Simulation summary

compound  symmetry  case  functional  remark  result  measured
NbYO4  P2/c  -  PBEsol  -  total (electronic + ionic) dielectric constant 17.1  -
ordered Hf0.25Zr0.75O2  P-4m2  -2.4% (001) biaxial strain  PBEsol  -  calculated lowest direct bandgap 4.293 eV  -
Al4GaInSb6  P3m1  -  PBEsol  doubtful: the gap is so narrow that the bands may be inverted  hole conductivity effective mass (directional harmonic mean) 0.128 m_e  -
Ti2SrCaO6  Fm-3m  -  rigid-ion Morse (force field)  -  bulk modulus 173 GPa  -
Ge7C  P3m1  -  PBEsol  doubtful  DOS near E_F (about ±0.2 eV) 0.107 states/eV per atom  -
ZnPbSeTe  R3m  -  r2SCAN  doubtful: it includes the strain energy of another functional's geometry  E_f -0.45 eV/atom  -
InCu2LuO4  P-3m1  -  r²SCAN+D3(BJ)  doubtful  hole conductivity effective mass (directional harmonic mean) 3.271 m_e  -
ordered Ge0.75Sn0.25  P3m1  -  PW91  -  DOS near E_F (about ±0.2 eV) 0.172 states/eV per atom  -
LuLaO3  P6_3/mmc  at 4 GPa  PBE0@PBE  -  calculated lowest direct bandgap 6.004 eV  LuLaO3 (Pnma): optical gap 5.6 eV (at an unstated temperature, on a single crystal)
YSc2Ga3N6  Cm  on the lattice of YSc2In3N6  PBE  -  hole conductivity effective mass (directional harmonic mean) 0.660 m_e  -
Re3Fe3Pt2  Amm2  -  PBEsol  -  unit cell dimension a 4.226 Å; cell parameter along the b axis 5.401 Å; c lattice constant 9.244 Å; ρ_calc 17.57 g/cm3; mean nearest-neighbour (NN) spacing 2.530 Å  -
CuMgF4  Cmmm  -  PBE  -  ρ_calc 3.921 g/cm3; mean nearest-neighbour (NN) spacing 2.008 Å; unit cell dimension a 6.573 Å; cell parameter along the b axis 6.654 Å; c lattice constant 3.173 Å; average nearest-neighbor distance at the 6-coordinate Cu site 2.049 Å  -
L12 Ni3Ge  Pm-3m  at 8 GPa  PBE  -  lowest optical-branch frequency at the BZ center (negative for an imaginary mode) 174.9 cm^-1  -
Al3YN4  Cmmm  -1.5% (001) biaxial strain  MACE-MPA-0+D3(BJ) (machine-learned potential)  -  volume 9.7 Å³/atom  -
Ga2In4P3Sb3  Cm  -1.6% (001) biaxial strain  LDA  -  volume 26.7 Å³/atom  -
SnPd2Li  Fm-3m  -  PBEsol  -  E_f -0.66 eV/atom  -
YSc2AlN4  Pm  on the lattice of YGa2AlN4  PBEsol  -  hole conductivity effective mass (directional harmonic mean) 1.543 m_e  -
TaNb5C2N4  C2/m  +1.6% biaxial strain in the (010) plane, other dimensions held  r2SCAN  -  DOS near E_F (about ±0.4 eV) 0.353 states/eV per atom; strain energy 11.85 meV atom⁻¹; average in-plane normal stress (+ tensile, − compressive) 10.63 GPa  -
ZrSe2  P4_2/nmc  -  r2SCAN  doubtful: it includes the strain energy of another functional's geometry  E_f -1.28 eV/atom  -
Ti2SrBaO6  Cm  -  PBEsol  -  lowest optical-branch frequency at the BZ center (negative for an imaginary mode) 95.01 cm^-1  -
MoTiS2Te2  P-6m2  -0.75% (0001) biaxial strain  PBE+D3(BJ)  -  volume 20.5 Å³/atom  -
GaB2PAs2  P3m1  -  MACE-MPA-0 (machine-learned potential)  without LO-TO splitting  ω_max(Γ) 512 cm^-1  -
ZrCl4  P2/c  at 8 GPa  LDA  -  electron effective mass m* 0.86 m_e  -
hexagonal WC  P-6m2  -  r2SCAN  -  volume 10.4 Å³/atom  volume 10.38 Å³/atom (300 K, diffraction)
ZrPd4AuZn2  R-3m  at 2.5 GPa  SevenNet-l3i5 (machine-learned potential)  -  volume 16.0 Å³/atom  -
Ga2In4P3As3  Cm  -  PBEsol  -  E_f -0.23 eV/atom  -
ordered CdSe0.25Te0.75  P3m1  -2% (0001) biaxial strain  MACE-MPA-0 (machine-learned potential)  without LO-TO splitting  ω_max(Γ) 172 cm^-1  -
Ru2LaLiO6  Imm2  -  MACE-MPA-0 (machine-learned potential)  -  bulk modulus 152 GPa  -
NiZr6Te2  P-62m  +3.6% (0001) biaxial strain  LAK  -  DOS near E_F (about ±0.2 eV) 0.635 states/eV per atom  -
TiMn2AuO4  Pmmm  -  r2SCAN  -  net spin moment 1.17 Bohr magnetons per atom  -
Ni2AuPtSi2  P3m1  (0001) plane strained biaxially by -1.5%, remaining dimensions unchanged  LDA  -  DOS near E_F (about ±0.2 eV) 0.365 states/eV per atom; strain energy 8.892 meV atom⁻¹; average in-plane normal stress (+ tensile, − compressive) -7.229 GPa  -
PdLuGe  P6_3mc  -  PET-MAD-S 1.6 (machine-learned potential)  -  bulk modulus 106 GPa  -